[DFT-r2SCAN] Pt3Nb in P4/mmm: average volume per atom = 15.8 A^3/atom [measured: Pt3Nb (P21/m): volume 15.35 Å³/atom (diffraction)]
[DFT-r2SCAN] Cs2PbI2At2 in I4/mmm, at 1.5 GPa: average volume per atom = 50.9 A^3/atom
[DFT-r2SCAN] Mn2P in P4/nmm (remark: not the ground state): average volume per atom = 12.3 A^3/atom [measured: Mn2P (P-62m): volume 12.26 Å³/atom (diffraction)]
[PET-OMAD-S+D3(BJ) (machine-learned potential)] Al2GaInSb4 in P-4m2, external pressure of 1 GPa: average volume per atom = 28.7 A^3/atom
[PET-OMat-S (machine-learned potential)] Al2PdLi in Fm-3m: average volume per atom = 14.2 A^3/atom [measured: volume 13.81 Å³/atom (diffraction)]
[PET-OMat-S (machine-learned potential)] TiSi3C4 in Amm2, (001) biaxial strain, ε = +2%: average volume per atom = 11.5 A^3/atom
[vdW-DF-C09] Zr3Te2Se in R32: average volume per atom = 22.6 A^3/atom
[DFT-HSE06] Y2SbTe in R-3m: average volume per atom = 29.3 A^3/atom
[r²SCAN+SOC] HfTlS2Cl in P2_1/m: average volume per atom = 26.6 A^3/atom
[MACE-MPA-0 (machine-learned potential)] Au4TiSc3 in P4/mmm: average volume per atom = 19.2 A^3/atom
[DFT-r2SCAN] Sr5Sb2OTe in P4/mmm: average volume per atom = 32.6 A^3/atom
[LAK] SnCuHf2 in P4/mmm: average volume per atom = 19.9 A^3/atom
[AM05] SnPt2Sc in I4/mmm: average volume per atom = 17.3 A^3/atom [measured: SnPt2Sc (Fm-3m): volume 17.28 Å³/atom (diffraction)]
[HISS+SOC] La2NiPtBi2 in P-4m2: average volume per atom = 26.2 A^3/atom
[AM05] AlCu2Pt in I-4m2: average volume per atom = 12.8 A^3/atom
[DFT-PBEsol] Al4InSb4As in Cm: average volume per atom = 28.7 A^3/atom
[PET-MAD-S 1.6 (machine-learned potential)] PtAg3 in Pm-3m: average volume per atom = 16.7 A^3/atom
[PET-OMat-S+D3(BJ) (machine-learned potential)] VLaO4 in I4_1/a: average volume per atom = 13.5 A^3/atom [measured: VLaO4 (P21/c): volume 13.90 Å³/atom (293 K, diffraction)]
[PET-OMat-S (machine-learned potential)] GaInNSb in Pmn2_1 (remark: doubtful: it relaxed to a cell whose proportions differ from the given one's by over 8%): average volume per atom = 21.0 A^3/atom
[DFT-r2SCAN] Ga4Mo2Ti3Hf3 in C2/m: average volume per atom = 16.9 A^3/atom
[PET-OMAD-S (machine-learned potential)] CoMgGe in P4/nmm, (001) biaxial strain, ε = +1.5%: average volume per atom = 15.3 A^3/atom
[DFT-PBEsol] Cd2Pb4S3Se3 in C2/m: average volume per atom = 25.0 A^3/atom
[DFT-r2SCAN] MoP2 in Cmc2_1: average volume per atom = 14.8 A^3/atom
[PET-OMat-S (machine-learned potential)] Au3AsTe4 in I-42m: average volume per atom = 31.6 A^3/atom
[WC] ZnCsSb in P-6m2: average volume per atom = 35.2 A^3/atom
[DFT-HSE06] Ni9Ga2Ge in P-3m1 (remark: doubtful): average volume per atom = 11.3 A^3/atom
[SevenNet-l3i5 (machine-learned potential)] InPt2Mg in I4/mmm, (001) biaxial strain, ε = +3%: average volume per atom = 17.2 A^3/atom
[r²SCAN+D4] AlGa3PAs3 in P3m1, (0001) biaxial strain, ε = -1%: average volume per atom = 21.5 A^3/atom
[DFT (LDA)] CuSr2O2Br in R-3m: average volume per atom = 20.8 A^3/atom [measured: volume 22.21 Å³/atom (diffraction)]
[DFT-HSE06] L12 Rh3Nb, (111) biaxial strain, ε = -1%: average volume per atom = 14.0 A^3/atom [measured: unstrained Rh3Nb (Pm-3m): volume 14.34 Å³/atom (diffraction)]
[HSE06+D3] Sb2Se2Te in R-3m: average volume per atom = 28.7 A^3/atom [measured: Sb2Se2Te (R3m): volume 28.79 Å³/atom (diffraction)]
[optB88-vdW] IrTa3 in Pm-3n: average volume per atom = 17.2 A^3/atom